First-principles data

Task: estimate the vdW-DF3-opt2 result for Tl2Hg3S4 [C2/c].
Answer: a-axis lattice constant 11.616 Å, unit cell dimension b 6.754 Å, c 13.116 Å and β angle 115.03 °

Q: What does optB86b-vdW give for TaMn2 [P63/mmc]?
A: The a-axis lattice constant is 4.770 Å and the c is 7.859 Å.
As measured, TaMn2 (P63/mmc) has a = 4.86, c = 7.94 Å (MgZn2 type (C14)).

Task: estimate the PBEsol result for α-VIr [Cmmm].
Answer: a-axis lattice constant 5.764 Å, unit cell dimension b 6.671 Å and c 2.780 Å
In the lab, VIr (Cmmm) shows a = 5.791, b = 6.756, c = 2.796 Å (diffraction, on the paper's own axes).

Task: estimate the PBE+D3 result for Sr2Si5N8 [Pmn2_1].
Answer: a-axis lattice constant 5.708 Å, unit cell dimension b 6.816 Å and c 9.348 Å

Task: estimate the PBE result for iron digermanide [I4/mcm].
Answer: a-axis lattice constant 5.915 Å and c 4.941 Å
In experiments on it, a = 5.89, c = 4.936 Å (4.2 K, neutron powder diffraction).

Task: estimate the PBE result for beta-germanium(IV) nitride.
Answer: a-axis lattice constant 8.125 Å and c 3.113 Å
Experimentally, it has a = 8.038, c = 3.074 Å (powder).

Q: What does BEEF-vdW give for Cs2CO3 [P21/c]?
A: The a-axis lattice constant is 6.276 Å, the unit cell dimension b is 10.365 Å, the c is 8.521 Å and the β angle is 96.34 °.

Task: estimate the rVV10 result for PbBiO2Cl [Cmcm].
Answer: a-axis lattice constant 5.714 Å, unit cell dimension b 12.501 Å and c 5.669 Å
When it is measured, a = 5.627, b = 12.425, c = 5.575 Å (diffraction, on the paper's own axes).

Task: estimate the LAK result for Heusler Co2TiAl [Fm-3m].
Answer: a-axis lattice constant 5.919 Å
Experiment gives it a = 5.85 Å (L2_1).

Q: What does r2SCAN+D4 give for Hf3Ge2 [P4/mbm]?
A: The a-axis lattice constant is 7.105 Å and the c is 3.696 Å.
In experiments on it, a = 7.06, c = 3.72 Å (U3Si2 type).

Q: What does HSEsol give for B2 ScRu [Pm-3m]?
A: The a-axis lattice constant is 3.159 Å.
Experiment gives ScRu (Pm-3m) a = 3.203 Å (CsCl type).

Task: estimate the optB86b-vdW result for NaCl-type ytterbium(II) sulfide.
Answer: a-axis lattice constant 5.521 Å
As measured, it has a = 5.68 Å.